DFT results

With HSE06@PBE, we obtain for the (001) face of scheelite-type hafnium germanate (7.8 Å film) a computed VBM–CBM gap of 5.56 eV.
With PBE, we obtain for the (11-20) face of FeCo [P-6m2] (8.5 Å film) (remark: doubtful) a computed VBM–CBM gap of 0.00 eV. Measurements on bulk FeCo (phase not stated) find a band gap of 0 eV (metallic, no gap).
With PBE0@PBE, we obtain for SbAsI6 [R3] a computed VBM–CBM gap of 3.32 eV.
With PBE, we obtain for the (110) surface of zinc-blende GaP [F-43m] (5.8 Å film) a computed VBM–CBM gap of 0.50 eV. When bulk GaP (F-43m) is measured, the band gap is 2.35 eV.
With PBEsol, we obtain for the (101) surface of SrFe2As2 [I4/mmm] (3.7 Å film) a computed VBM–CBM gap of 0.26 eV.
With optB88-vdW, we obtain for sulfur [Pm-3m] a computed VBM–CBM gap of 0.00 eV. As measured, S (Fddd) has a band gap of 2.5 eV.
Calculations on the (100) face of ordered In0.5Ga0.5N [Pmn21] (6.8 Å film) with HSE06@PBE yield a computed VBM–CBM gap of 1.80 eV. Measurements on In0.5Ga0.5N (alloy, wurtzite, P63mc) find a band gap of 1.75 eV (film, 295 K, optical absorption).
Calculations on CaAl2Si2-type BaCd2As2 [P-3m1] with HSE06 yield a computed VBM–CBM gap of 0.89 eV. In the lab, it shows a band gap of 0.73 eV (powder, photoluminescence).
With HSE06@PBE, we obtain for InBN2 [P3m1] a computed VBM–CBM gap of 1.81 eV.
Calculations on a sheet of Sn4S2TeSe with PBE yield a computed VBM–CBM gap of 0.66 eV.
Calculations on ordered In0.5Al0.5Sb [R3m] with HSE06@PBE yield a computed VBM–CBM gap of 1.09 eV.
Calculations on the (100) surface of rutile GeO2 [P42/mnm] (13.3 Å film) with HSE06@PBE yield a computed VBM–CBM gap of 3.65 eV. As measured, bulk GeO2 (rutile, P42/mnm) has an optical gap of 5.35 eV (direct-allowed transition).
With HSE06@PBE, we obtain for Al5GaAs6 [P31m] a computed VBM–CBM gap of 2.00 eV.
Calculations on Cd3STe2 [Cm] with HSE06@PBE yield a computed VBM–CBM gap of 0.96 eV.
With r²SCAN, we obtain for the (001) face of monoclinic nickel diphosphide [C2/c] (9.7 Å film) (remark: doubtful) a computed VBM–CBM gap of 0.00 eV. In experiments on bulk NiP2 (C2/c), the optical gap is 0.73 eV (298 K).
With HSE06, we obtain for ordered Ta0.5Nb0.5Se4 [P422] a computed VBM–CBM gap of 0.00 eV.